Formula; Symmetry; Case; Theory; Remark; Result; observed
orthorhombic antimony selenoiodide (SbSeI); Pnma, No. 62; -; r2SCAN+rVV10; without LO-TO splitting; highest zone-center phonon frequency 226 cm⁻¹; SbSeI (Pnma): highest zone-centre phonon 207 cm⁻¹ (film, Raman)
tetragonal K1 Rb1 Te1; P4/nmm, No. 129; -; a fit to the RPA's screening (on r2SCAN's bands); -; inverse range of the screening 1.08 Å⁻¹; -
tungstenite (tungsten disulfide); P6_3/mmc, No. 194; -; rev-vdW-DF2; -; formation energy -0.89 eV per atom; formation enthalpy -259.4 kJ/mol (thermochemical tables)
trigonal C2 Mg3 N6 V6; P-31m, No. 162; -; PBEsol, Reuss's bound at 300 K; -; Reuss bulk modulus at 300 K by PBEsol 202.4 GPa; -
tetragonal zirconium diarsenide (ZrAs2); P4/nmm, No. 129; -; PBEsol; -; "phonon-limited resistivity at 300 K along the best direction 15.66 μΩ cm; ratio of the highest to the lowest resistivity by direction 4.95; phonon-limited resistivity at 77 K by Ziman's formula 3.16 μΩ cm; rise of the phonon-limited resistivity with temperature at 300 K 0.36 % per K; Drude lifetime of the electrons at 300 K 8.8 fs; plasma energy in PBEsol 5.12 eV"; -
orthorhombic Nd1 Sb1 Te3 Y1; Pmm2, No. 25; wavelength: 633, thickness: 10; r2SCAN+rVV10, for the best-conducting or the mean polarisation; above a zero of ε1 at 1.84 eV that is too damped to count; energy of the lowest plasmon for the best-conducting or the mean polarisation 15.69 eV; -
chalcopyrite zinc tin arsenide; -; element: Sn; r2SCAN+rVV10, harmonic; -; root-mean-square displacement of Sn along one axis at 298 K by r2SCAN with dispersion forces 0.097 Å; -
monoclinic B1 F5 Pb1; Cm, No. 8; -; r2SCAN; -; static dielectric constant 16.0; -
hexagonal B1 C1 Mg1; P-6m2, No. 187; -; r2SCAN, for the best-conducting or the mean polarisation; -; "photon energy at which transitions between bands give an ε2 of 1 for the best-conducting or the mean polarisation 2.82 eV; energy of the lowest plasmon for the best-conducting or the mean polarisation 3.63 eV"; -
SrPbHf2O6; Imm2; -; a calculation of effective masses (r2SCAN on HSE06's structure, without spin-orbit coupling); -; "hole mass in the lightest direction 1.70 mₑ; hole mass in the heaviest direction 5.58 mₑ; holes' distance to the next band at their edge 0.93 eV; electrons' least distance to the next band, among the states near their edge 0.48 eV; holes' least distance to the next band, among the states near their edge 0.51 eV"; -
cubic niobium monoxide (NbO); Pm-3m, No. 221; -; r2SCAN; -; net magnetic moment 0.00 μB per atom; -
hexagonal Al3 Ni2 Yb1; P6/mmm, No. 191; -; the free ion's multiplets; -; free f ion's effective moment at 300 K 4.5 μB; -
CsTlO; P3m1; -; DD-r2SCANH with spin-orbit coupling; -; excess of the least direct gap over the band gap by DD-r2SCANH 0.56 eV; -
tetragonal Hf1 Ir5 Ni1 Sc1; P4/mmm, No. 123; element: Ni; r2SCAN, with a core hole; -; "mean Ni 2p3/2 binding energy with a core hole 852.11 eV; range of the Ni 2p3/2 binding energies over the sites 0.00 eV"; -
hexagonal Au1 Hf2 N1; P6_3/mmc, No. 194; -; PBEsol; -; "density 15.19 g/cm³; states at Fermi level 0.31 per eV per atom"; -
monoclinic niobium oxide dibromide (NbOBr2); C2, No. 5; gap: HSE06, wavelength: 435, thickness: 500; r2SCAN+D4; -; calculated Kane energy of the transition across the least direct gap 0.00 eV; -